HSE06+D3 run on BiCl3 (space group Cmc21) finished: net spin moment = 0.00 μ_B/atom
r2SCAN ΔSCF with a full core hole run on H2P-Si(O)(O)-CH2-Si-F dimer structure (ε = −1%) finished: Si 2p chemical shift for the right-hand atom = 1.38 eV
DFT-r2SCAN run on Hf4CS (space group R3m) finished: volume per atom = 17.6 Å³ per atom
DFT-r2SCAN run on Rh6AgGe3Sb (space group P-6m2) finished: volume per atom = 15.7 Å³ per atom
Our DFT code (r2SCAN) run on sodium-doped SnS with a dopant concentration of 10^18.46 cm⁻³, grown at 250 °C and anion share 1 finished: common logarithm of the number of holes per cubic centimeter = 19.24, dopant supersaturation = -0.263 eV
DFT-r2SCAN run on CaLaH5 (space group R3m) finished: volume per atom = 12.1 Å³ per atom
a learned potential, on slabs that it relaxed and DFT didn't run on CuNbMoS4 (space group Pm), face: (0 0 1) finished: area-weighted surface energy of the Wulff shape (MLIP-relaxed slabs, no DFT relaxation) = 1.08 J/m^2, Wulff area fraction of the main facet family from slabs relaxed with a machine-learning potential but not with DFT = 34 %, flatness of the Wulff construction from slabs optimized with a machine-learned interatomic potential and not with DFT = 1.94, elongation of the Wulff polyhedron based on surface slabs relaxed by a machine-learned force field instead of DFT = 1, sphericity Ψ of the Wulff construction from slabs optimized with a machine-learned interatomic potential and not with DFT = 0.87, area fraction of {001} facets in the Wulff shape (MLIP-relaxed slabs, no DFT relaxation) = 34 %
HSE06, with the vacuum from r2SCAN+rVV10 run on Ba3In2O5Cl2 (space group I4/mmm), (001) surface finished: E_vac − E_VBM (HSE06) = 6.14 eV, HSE06 electron affinity of the most stable surface = 3.13 eV
DFT-r2SCAN run on Ta3VB8 (space group P6/mmm) finished: D_calc = 10.61 g/cm^3, ΔE vs. competing phases = 46 meV atom⁻¹, cohesive energy Ec = 7.21 eV/atom, density of states at the Fermi level = 0.25 per eV per atom
DFT-r2SCAN run on UNpO6 (space group Fmmm) finished: Wulff-shape surface energy Σγ_hkl A_hkl/ΣA_hkl = 0.46 J/m^2, proportion of the equilibrium particle surface occupied by the dominant facet type = 33 %, degree of flatness of the equilibrium particle shape = 1.01, elongation of the Wulff shape = 1, sphericity of the equilibrium crystal shape = 0.81, formation energy at a particle size of 5 nm = -3.028 eV/atom
r2SCAN+rVV10 run on TlNdTe4 (space group P4/nbm), (310) surface (remark: 4f levels left out) finished: IE (semilocal DFT) = 4.26 eV, E_vac − E_CBM (semilocal DFT) = 3.96 eV
r2SCAN+rVV10 run on Li2SnS3 (space group C2/m) finished: volume per atom = 18.0 Å³ per atom [experiment: Li2SnS3 (C2/c): volume = 18.06 Å³/atom (296 K, diffraction)]
VASP (PBEsol) run on tantalum-doped WS2 with a dopant concentration of 10^17 cm⁻³, grown at 900 °C and anion share 0 (remark: an upper limit) finished: log10 of the number of compensating elementary charges per cm³ = 12
r2SCAN+rVV10 run on Fe2TiSi (space group Fm-3m) finished: volume per atom = 11.2 Å³ per atom
DFT-r2SCAN run on MnCu4In (space group P63mc) finished: volume per atom = 13.7 Å³ per atom
VASP (PBEsol with hybrid band edges) run on BP, doped with 10^19.65 cm⁻³ Be and 10^15.4 cm⁻³ N, grown at 1100 °C with anion share 0.5 and 10^−1 bar of hydrogen, annealed at 700 °C finished: common logarithm of the number of holes per cubic centimeter = 19.64, log10 of the number of compensating elementary charges per cm³ = 17.46, log10 dopant solubility [cm^-3] = 17.39, dopant supersaturation = 0.494 eV